Computed values

Within GFN1-xTB (tight binding), AlB3N2P2 [P3m1] (remark: without LO-TO splitting) is found to have a highest optical phonon frequency at Γ of 964 1/cm. Within PET-MAD-S 1.6 (machine-learned potential), In3Ga2AlP6 [Cm] (remark: without LO-TO splitting) is found to have a highest optical phonon frequency at Γ of 418 1/cm. A 2D sheet of tin(II) oxide (SnO) (+1.6% in-plane biaxial strain) was studied in DFT (PBEsol) (remark: without LO-TO splitting), where its highest optical phonon frequency at Γ equals 585 1/cm. Zn₂Cd₂Se₃Te [Pmm2, No. 25] was studied in DFT (PBE) (remark: without LO-TO splitting), where its highest optical phonon frequency at Γ equals 196 1/cm. Hf₅ZrCN₅ [Cm, No. 8] was studied in PET-OMat-S (machine-learned potential) (remark: without LO-TO splitting), where its highest optical phonon frequency at Γ equals 613 1/cm. When K2SiF6 (Fm-3m) is measured, the highest zone-centre phonon is 740 cm⁻¹ (powder, infrared absorption in Nujol mull). KSF (K₂SiF₆) [Fm3̄m, No. 225] was studied in DFT-LDA (remark: without LO-TO splitting), where its highest optical phonon frequency at Γ equals 747 1/cm. AlB₃N₄ [Imm2, No. 44] was studied in PET-MAD-S 1.6+D3(BJ) (machine-learned potential) (remark: without LO-TO splitting), where its highest optical phonon frequency at Γ equals 1542 1/cm. CaMgAsI [Pmm2, No. 25] (biaxially strained by +3% in the (001) plane) was studied in PBE+D3(BJ) (remark: without LO-TO splitting), where its highest optical phonon frequency at Γ equals 333 1/cm. Within PET-OMat-S (machine-learned potential), silver aluminum ditelluride (AgAlTe₂) [P3̄m1, No. 164] (remark: without LO-TO splitting) is found to have a highest optical phonon frequency at Γ of 261 1/cm. Within SevenNet-l3i5 (machine-learned potential), RhCo [P-6m2] (-2.4% biaxial strain in the (10-10) plane) (remark: without LO-TO splitting) is found to have a highest optical phonon frequency at Γ of 339 1/cm. SnSi₂ [Imm2, No. 44] (same cell size and shape as GeSi₂) was studied in GFN1-xTB (tight binding) (remark: without LO-TO splitting), where its highest optical phonon frequency at Γ equals 553 1/cm. As measured, unstrained GaSb (zinc blende, F-43m) has a highest zone-centre phonon of 225.6 cm⁻¹ (Raman scattering). Within DFT-LDA, zinc-blende GaSb [F-43m] (-2% biaxial strain in the (001) plane) (remark: without LO-TO splitting) is found to have a highest optical phonon frequency at Γ of 239 1/cm.